{"compound": "BaAg2SiS4", "space_group": "I222", "method": "HSE06 hybrid DFT", "calculated least direct gap [eV]": 2.28, "lab value": "BaAg2SiS4 (I-42m): smallest direct gap 2.7 eV (powder, diffuse reflectance)"}
{"compound": "Si2Te", "space_group": "Cmcm", "method": "r2SCAN+rVV10", "remark": "without spin-orbit coupling", "calculated band gap [eV]": 0.00}
{"compound": "matlockite-type BaBrF", "space_group": "No. 129", "method": "diffusion Monte Carlo on cohesion (with LDA's fixed nodes, against r2SCAN+rVV10)", "correction by diffusion Monte Carlo to the cohesive energy [eV per atom]": -0.15}
{"compound": "monoclinic ZrPbO4", "space_group": "No. 13", "method": "DFT (PBEsol)", "formation energy [eV per atom]": -2.15}
{"compound": "NdEuMn4Ge4", "space_group": "P4/mmm", "method": "r2SCAN meta-GGA", "remark": "4f moments left out; the magnetic order is undecided", "magnetic moment [μB per atom]": 0.68}
{"compound": "cubic Rh3Mn", "space_group": "No. 221", "method": "revTPSS", "magnetic moment [μB per atom]": 0.00}
{"compound": "monoclinic GaCdCuS3", "space_group": "No. 8", "method": "HSE06+D3", "calculated band gap [eV]": 1.55}
{"compound": "(101)-oriented orthorhombic Co2GeP surface", "space_group": "No. 31", "system": "spin-unpolarized", "method": "r2SCAN meta-GGA", "surface energy [J/m²]": 1.74}